DFT results

Q: What does HSE06 give for NbW2S4Se2 [P-3m1, trigonal] (remark: doubtful: it includes the strain energy of another functional's geometry)?
A: The formation enthalpy is -0.62 eV atom⁻¹.

Task: estimate the r²SCAN+D3(BJ) result for CuS2C2O6F6 [P-1, triclinic] ([010] axis strained uniaxially by -1%).
Answer: lattice parameter along the a axis 4.726 Å, unit cell dimension b 4.822 Å, lattice parameter c 10.54 Å, D_calc 2.903 g/cm3, mean NN distance 1.427 Å and min. S–1NN distance 1.433 Å
In experiments on CuS2C2O6F6 (P-1), a = 4.99 Å (synchrotron X-ray powder diffraction, on the paper's own axes).

Q: What does HSE06 give for Zn2RhAl3 [R-3m] (at 10 GPa)?
A: The calculated energy gap is 0.00 eV.

Q: What does LDA give for Ti4PtNiAl6 [Imm2, orthorhombic] (+1% (001) biaxial strain)?
A: The average DOS within approximately ±0.4 eV of the Fermi level is 0.740 states/eV per atom.

Task: estimate the PBEsol result for vacancy-ordered double perovskite Cs2SnCl6 [Fm-3m].
Answer: formation enthalpy -1.62 eV atom⁻¹

Task: estimate the r²SCAN result for Cd2ZnS2Se [P3m1, trigonal].
Answer: average volume per atom 24.5 Å³/atom

Q: What does SevenNet-l3i5 (machine-learned potential) give for MgLu2HfO6 [R3, rhombohedral]?
A: The elastic tensor component C44 is 70.26 GPa, the Poisson's ratio νH in the Hill approximation is 0.290, the polycrystalline P-wave velocity is 5.273 km/s, the transverse sound velocity vt of the polycrystalline aggregate is 2.869 km/s and the elastic-constant Debye temperature TD is 409.4 K.

Q: What does HSE06 give for LuCoGaO4 [Cm, monoclinic] (at 12 GPa)?
A: The total magnetic moment per atom is 0.00 Bohr magnetons per atom.

Task: estimate the PBEsol+DMFT result for Zr2OsCo [R-3m, rhombohedral] (-1.5% (110) biaxial strain) (remark: not the ground state).
Answer: largest local d moment surviving at long times in the paramagnet 0.676 Bohr magnetons, largest instantaneous d-shell moment m_inst 1.537 Bohr magnetons and m*/m_band 1.935

Q: What does r²SCAN+D3(BJ) give for InB3N2As2 [Pmm2]?
A: The formation enthalpy is 0.27 eV atom⁻¹.

Task: estimate the r²SCAN+rVV10 result for ordered WSe0.25Te1.75 [Pm, monoclinic] ([100] axis strained uniaxially by +2.4%).
Answer: direction-averaged hole mass mh (harmonic mean) 1.138 m_e, E_strain 5.811 meV/atom and σ (uniaxial, tension positive) 3.058 GPa

Q: What does r²SCAN give for Sr2SnO4 [P21/c, monoclinic] ([010] axis strained uniaxially by +0.8%) (remark: doubtful)?
A: The direction-averaged hole mass mh (harmonic mean) is 3.517 m_e.

Q: What does PBEsol give for CuInSeS [Cc, monoclinic] (P1 chemical order, 67% hetero-pairs)?
A: The average volume per atom is 22.3 Å³/atom.

Q: What does LDA give for SrGe2I6 [C2/m] (-1% biaxial strain in the (001) plane) (remark: doubtful)?
A: The direction-averaged hole mass mh (harmonic mean) is 0.845 m_e.

Task: estimate the HSE06 result for MnZnF4 [Pnc2, orthorhombic] (remark: not the ground state).
Answer: G_Hill 30.17 GPa, Hill-averaged Young's modulus 81.52 GPa, largest atomic spin magnetic moment 4.444 Bohr magnetons, relative total energy (P-1 phase taken as zero) -1.15 meV/atom, Poisson's ratio νH in the Hill approximation 0.351 and polycrystalline P-wave velocity 5.461 km/s

Task: estimate the r²SCAN result for CrPd2Zn6 [C2/m, monoclinic].
Answer: total magnetic moment per atom 0.45 Bohr magnetons per atom